* full-Heusler Co2FeAl, uniaxial [001] strain of +1.5%: EAM (force field) energy relative to the unstrained cell 0.844 meV/atom, uniaxial stress, positive in tension 1.459 GPa
* La2FeAlO6 (No. 12): DFT (LDA) (remark: doubtful: it includes the strain energy of another functional's geometry) energy of formation -3.15 eV per atom
* LuCo9Si4 (No. 140): DFT (PBE) energy of formation -0.48 eV per atom
* Au6SnSb (No. 25): DFT (PBE) computed band gap 0.00 eV
* W2MoCrC4 (Pmm2), Pmm2 order with 44% unlike pairs: SCAN density of states within about 0.4 eV of the Fermi level 0.224 states/eV per atom
* LaCrGe3 (P63/mmc), -2% biaxial strain in the (0001) plane: DFT (PBEsol) computed band gap 0.00 eV [experiment: unstrained LaCrGe3 (hexagonal, P63/mmc): band gap 0 eV (metallic, no gap)]
* Pb2SiGe3 (No. 8), uniaxial ε_[001] = +3.6%, ε_⊥ = 0: PET-OMat-S (machine-learned potential) energy relative to the unstrained cell 7.603 meV/atom, uniaxial stress, positive in tension 2.255 GPa
* ZrS (P63/mmc): DFT (PBEsol) energy of formation -1.76 eV per atom